Simulation summary

With DFT-r2SCAN, we obtain for potassium copper niobium selenide (KCu2NbSe4) (space group Ama2, #40) a density of 4.57 g/cm^3, a formation energy with respect to competing phases of -2 meV/atom and a cohesive energy (E_coh) of 4.02 eV/atom. With DFT-r2SCAN, we obtain for SrHf15Ti16Al16 intermetallic (space group P-3m1, #164) (spin polarisation off) a theoretical energy band gap of 0.0 eV. Calculations on lead lanthanum bromide (PbLa2Br2) (space group P-3m1, #164) with a search for hops corrected in HSE06 (with a learned potential, which alone relaxed some or all structures) (remark: here with no correction for the supercell's size) yield a Br vacancy migration barrier along the lowest-energy path (HSE06) of 0.402 eV. Calculations on Li8Hg intermetallic (space group I4/mmm, #139) with DFT-r2SCAN yield a modulus of rigidity (G) of 8 GPa and an E-modulus of 20 GPa. With G₀W₀@r2SCAN, we obtain for spinel zinc gallate (space group Fd-3m, #227) a theoretical fundamental band gap from G₀W₀ of 5.06 eV. Calculations on the (114) surface plane of Ti2CoRh intermetallic (space group P4/mmm, #123) with DFT-r2SCAN yield an electron work function of 3.7 eV. Calculations on barium magnesium fluoride (Ba2Mg3F10) (space group C2/m, #12) with r2SCAN+rVV10 yield a K_0 of 81 GPa. Calculations on MgCdO2 (space group R-3m) with r2SCAN, averaged at 300 K, over all directions yield an average hole effective mass of 1.34 m0. Measurements on Pd5Ga2 (Pnma) find a volume of 14.69 Å³/atom (diffraction). Calculations on Pd5Ga2 intermetallic (space group Pnma, #62) with DFT-r2SCAN yield a cell volume per atom of 15 Å3/atom. Calculations on the point defect F_i in Al5C3N (space group P6_3/mmc, #194) with a hydrogen-like model (on r2SCAN's band mass) (remark: a hydrogen-like estimate) yield an acceptor energy level E_A measured from the top of the valence band of 0.08 eV and a deepest defect level measured from the nearest band edge of 0.08 eV. Calculations on Ba3Fe3TaSi2O14 (space group P321) with r2SCAN+U yield a K_0 of 93 GPa. Calculations on FePd2Pt2 (space group I4/mmm) with DFT-r2SCAN yield a cell volume per atom of 15 Å3/atom. With DFT-r2SCAN, we obtain for the (10-17) surface of Ca2Al3Sn (space group R-3m) a surface energy γ of 0.8 J/m^2. With r2SCAN+rVV10, we obtain for lead tin tantalum telluride (Pb4Sn11TaTe16) (space group Cm, #8) a largest atom-resolved magnetic moment of 1.63 Bohr magnetons, a saturation magnetization of 0.03 T, a spin polarization ratio at the Fermi energy (absolute value) of 68 % and an energy of the lowest non-ferromagnetic order relative to the ferromagnetic state of 6 meV per magnetic atom. Calculations on Cu9Ag (space group Pmmm) with DFT-r2SCAN yield a modulus of rigidity (G) of 49 GPa and an E-modulus of 132 GPa. Calculations on the (110) surface of LiGe2N3 (space group Cmc21) with r2SCAN+rVV10 (remark: about 0.4 eV more on a face of like energy) yield an electron affinity χ from a semilocal functional of 2.53 eV and a semilocal ionization energy of 6.01 eV. Calculations on CsMo6Te7 (space group R-3) with DFT-r2SCAN yield a modulus of rigidity (G) of 10 GPa and an E-modulus of 27 GPa. Calculations on WIr2Zn intermetallic (space group Pmmm, #47) with DFT-r2SCAN yield a total magnetic moment per atom of 0.0 μB/atom. With the study of adsorption in HSE06 (starting from r2SCAN's structures), we obtain for the (201) surface plane of niobium copper silicide (Nb2CuSi2) (space group P4/mbm, #127) a HSE06-calculated oxygen adsorption energy ΔE_O of -0.973 eV. Calculations on strontium zirconium oxide (Sr4Zr3O10) (space group Pbca, #61) with DFT-r2SCAN yield a density of 5.27 g/cm^3, a formation energy with respect to competing phases of 5 meV/atom and a cohesive energy (E_coh) of 6.61 eV/atom. With the study of a defect (r2SCAN, against HSE06's band edges), we obtain for the point defect Bi_Sn in zirconium tin oxide (ZrSnO4) (space group Cmmm, #65) a defect formation energy (DFE) with E_F at the center of the band gap, under defect-favoring growth conditions of 1.12 eV. With r2SCAN+rVV10, we obtain for scandium aluminum germanide (ScAl2Ge) (space group P4/mmm, #123) a density of 4.15 g/cm^3, a formation energy with respect to competing phases of 74 meV/atom, a cohesive energy (E_coh) of 4.36 eV/atom and a D(E_F) of 0.35 per eV per atom. Calculations on LiCuAl2Te4 (space group I-4) with DFT-HSE06 yield a theoretical smallest direct gap of 2.63 eV and a theoretical band gap with SOC of 2.40 eV. Calculations on USc2Ni9 intermetallic (space group R-3m, #166) with DFT-r2SCAN yield a modulus of rigidity (G) of 70 GPa and an E-modulus of 185 GPa. Calculations on YBi4Te7 (space group P-3m1) with r2SCAN+rVV10 yield a cell volume per atom of 35 Å3/atom. Calculations on Y2Ge2O7 (space group P21/m) with DFT-r2SCAN yield an E_form of -2.8 eV/atom. With DFT-r2SCAN, we obtain for strontium tin vanadium oxide (Sr11SnV24O72) (space group Pm, #6) an E_form of -2.8 eV/atom. Calculations on PbO2 (space group Pnma) with DFT-r2SCAN yield a modulus of rigidity (G) of 41 GPa and an E-modulus of 110 GPa. Experimentally, NaAsS2 (monoclinic, P21/c) has a density of 2.86 g/cm³ (directly measured density). With r2SCAN+rVV10, we obtain for NaAsS2 (space group R-3, #148) a density of 2.84 g/cm^3, a formation energy with respect to competing phases of 27 meV/atom and a cohesive energy (E_coh) of 3.28 eV/atom. Calculations on HoRuGa3 (space group Pm-3m) with r2SCAN+rVV10 yield a density of 9.31 g/cm^3, a formation energy with respect to competing phases of -3 meV/atom and a D(E_F) of 0.32 per eV per atom. Calculations on the (130) surface of Sr2La2O5 (space group Cmcm) with r2SCAN+rVV10 yield a surface energy γ of 0.9 J/m^2. Calculations on Nb2CP (space group P63/mmc) with DFT-r2SCAN yield an E_form of -0.9 eV/atom.